Calculations on Na2Zn2O3 [P43212] with DFT-r2SCAN (remark: without LO-TO splitting) yield a top optical phonon of 643 cm⁻¹.
With DFT-r2SCAN, we obtain for Ba2PbUO6 [Fm-3m] (remark: has imaginary modes; without LO-TO splitting) a top optical phonon of 727 cm⁻¹.
Calculations on Ca$_3$V$_2$Si$_3$O$_{12}$ [P-1, #2] with r2SCAN+U (remark: without LO-TO splitting) yield a top optical phonon of 999 cm⁻¹.
With r2SCAN+rVV10, we obtain for ordered Hf$_{0.5}$Ti$_{0.5}$Se$_2$ [P2/m, #10] (remark: has imaginary modes; without LO-TO splitting) a top optical phonon of 275 cm⁻¹.
Calculations on Sr$_5$Ta$_4$O$_{15}$ [P-3m1, #164] with DFT-r2SCAN (remark: has imaginary modes; without LO-TO splitting) yield a top optical phonon of 900 cm⁻¹.
Calculations on MnGeO$_4$ [Cmmm, #65] with r2SCAN+U (remark: without LO-TO splitting) yield a top optical phonon of 828 cm⁻¹.
Calculations on HfZr$_2$Ni$_4$Bi$_2$Sb$_2$ [I-42m, #121] with DFT-r2SCAN (remark: without LO-TO splitting) yield a top optical phonon of 231 cm⁻¹.
Calculations on Ba2ScAsO6 [Fm-3m] with DFT-r2SCAN (remark: without LO-TO splitting) yield a top optical phonon of 716 cm⁻¹.
With DFT-r2SCAN, we obtain for Ba3MgPt2O9 [P63/mmc] (remark: without LO-TO splitting) a top optical phonon of 721 cm⁻¹.
Calculations on Ca$_2$GeSe$_3$ [Immm, #71] with r2SCAN+rVV10 (remark: has imaginary modes; without LO-TO splitting) yield a top optical phonon of 222 cm⁻¹.
Calculations on Ag2Bi2PdO6 [C2/m] with DFT-r2SCAN (remark: has imaginary modes; without LO-TO splitting) yield a top optical phonon of 550 cm⁻¹.
With DFT-r2SCAN, we obtain for Ag$_2$PbO$_2$ [C2/c, #15] (remark: without LO-TO splitting) a top optical phonon of 481 cm⁻¹.
As measured, Zr0.5Ti0.5O2 (alloy, Pbcn) has a highest zone-centre phonon of 799 cm⁻¹ (Raman spectroscopy). Calculations on ordered Zr$_{0.5}$Ti$_{0.5}$O$_2$ [P2$_1$/c, #14] with DFT-r2SCAN (remark: has imaginary modes; without LO-TO splitting) yield a top optical phonon of 795 cm⁻¹.
Calculations on AgInF$_4$ [Cmmm, #65] with DFT-r2SCAN (remark: has imaginary modes; without LO-TO splitting) yield a top optical phonon of 504 cm⁻¹.
With r2SCAN+rVV10, we obtain for Ni$_2$PtS$_6$ [C2/m, #12] (remark: without LO-TO splitting) a top optical phonon of 378 cm⁻¹.
With DFT-r2SCAN, we obtain for B$_2$O$_3$-II (remark: without LO-TO splitting) a top optical phonon of 1256 cm⁻¹.
Calculations on ZnCrSF$_5$ [P1, #1] with r2SCAN+U (remark: without LO-TO splitting) yield a top optical phonon of 643 cm⁻¹.
With r2SCAN+rVV10, we obtain for ordered GeTe$_{0.25}$Se$_{0.75}$ [R3m, #160] (remark: without LO-TO splitting) a top optical phonon of 182 cm⁻¹.
With DFT-r2SCAN, we obtain for Lu3TaO7 [C2221] (remark: without LO-TO splitting) a top optical phonon of 912 cm⁻¹.
Calculations on Cs$_3$NbSe$_4$ [Pnma, #62] with r2SCAN+rVV10 (remark: without LO-TO splitting) yield a top optical phonon of 334 cm⁻¹.
Calculations on LaScTe$_3$ [Pnma, #62] with r2SCAN+rVV10 (remark: without LO-TO splitting) yield a top optical phonon of 237 cm⁻¹.
With DFT-r2SCAN, we obtain for CeRhAs [Pnma, #62] (remark: without LO-TO splitting) a top optical phonon of 256 cm⁻¹.
Calculations on Na$_2$BeGeO$_4$ [P2$_1$/c, #14] with DFT-r2SCAN (remark: without LO-TO splitting) yield a top optical phonon of 912 cm⁻¹.
Calculations on Ba$_2$AuInO$_4$ [P4/mmm, #123] with DFT-r2SCAN (remark: without LO-TO splitting) yield a top optical phonon of 661 cm⁻¹.
Calculations on Al$_4$SnS$_7$ [Pmn2$_1$, #31] with DFT-r2SCAN (remark: without LO-TO splitting) yield a top optical phonon of 540 cm⁻¹.
Calculations on ZnGeF$_6$ [Fm-3m, #225] with DFT-r2SCAN (remark: has imaginary modes; without LO-TO splitting) yield a top optical phonon of 699 cm⁻¹.
With r2SCAN+U+rVV10, we obtain for Rb$_2$FeI$_4$ [P2$_1$, #4] (remark: without LO-TO splitting) a top optical phonon of 208 cm⁻¹.
With DFT-r2SCAN, we obtain for Al$_2$SbO$_6$ [P4$_2$/mnm, #136] (remark: without LO-TO splitting) a top optical phonon of 790 cm⁻¹.
Calculations on Ca$_4$Ta$_2$O$_9$ [P2$_1$/c, #14] with DFT-r2SCAN (remark: without LO-TO splitting) yield a top optical phonon of 814 cm⁻¹.
Calculations on Ca2AuBi [Fm-3m] with r2SCAN+rVV10 (remark: without LO-TO splitting) yield a top optical phonon of 178 cm⁻¹.
Calculations on TlBiTe$_2$ [R-3m, #166] with r2SCAN+rVV10 (remark: without LO-TO splitting) yield a top optical phonon of 111 cm⁻¹.
With r2SCAN+rVV10, we obtain for Sn$_2$TeAt$_2$ [R-3m, #166] (remark: without LO-TO splitting) a top optical phonon of 132 cm⁻¹.